Li2TaNbO6 [C2/m] / DFT-PBEsol (remark: doubtful: it includes the strain energy of another functional's geometry) / energy relative to the ordered C2 structure -0.677 meV/atom
Sc3LaO6 [P3m1] / MACE-MPA-0 (machine-learned potential) / lowest zone-center optical phonon frequency (negative if imaginary) 81.05 cm^-1
barium indium niobate [P4/mmm] / DFT-PBEsol (remark: without LO-TO splitting) / top zone-centre optical mode 736 cm^-1
In4NPAs2 [R3m], -4.5% uniaxial strain along [0001] / DFT-PBE / a-axis length 4.189 Å / length of lattice vector c 39.05 Å / calculated density 5.490 g cm⁻³ / ⟨d_NN⟩ 2.455 Å / min. N–1NN distance 2.160 Å / distance from N to its farthest first-shell neighbor 2.458 Å
MnAg4O3 [Ama2] / PBE+U / net magnetization 0.00 Bohr magnetons per atom
Hf2P2S [P-3m1] / DFT-r2SCAN / atomic volume 19.6 Å3/atom
CdI2-type hafnium disulphide / DFT-r2SCAN / calculated minimum vertical band gap 2.148 eV
titanium oxydifluoride [P4/mmm], at 6 GPa / DFT (LDA) / volume change -3.615 %
TiNb4CN4 [R3m] / DFT-PBE / calculated density 7.576 g cm⁻³ / ⟨d_NN⟩ 2.181 Å / a-axis length 3.105 Å / length of lattice vector c 38.39 Å / average distance from the Ti site to its 6 nearest neighbors 2.149 Å
ordered SnS1.5Se0.5 [P3m1], +0.5% biaxial strain in the (0001) plane / PBE+D3(BJ) / calculated minimum vertical band gap 1.050 eV
Ni3PtSi4 [Pmc2_1], +2% uniaxial strain along [100] / SevenNet-l3i5 (machine-learned potential) / strain energy 1.306 meV/atom / applied uniaxial stress (σ > 0 for tension) 1.669 GPa
Cd2Rh [P4/mmm], +1.6% biaxial strain in the (001) plane, other dimensions held / WC / calculated band gap 0.00 eV
alpha-zirconium monosilicide [Pnma] / RPBE / atomic volume 18.0 Å3/atom; vs observed: volume 17.41 Å³/atom (diffraction)
ordered NbAs0.5P0.5 [Pc], -2.25% biaxial strain in the (001) plane / PET-OMat-S (machine-learned potential) / strain energy 17.14 meV/atom / average in-plane stress (tensile positive) -7.326 GPa
ordered InP0.5As0.5 [P-4m2] / RPBE / atomic volume 29.3 Å3/atom
defect chalcopyrite mercury selenogallate, -2% biaxial strain in the (001) plane / PET-MAD-S 1.6 (machine-learned potential) / atomic volume 25.7 Å3/atom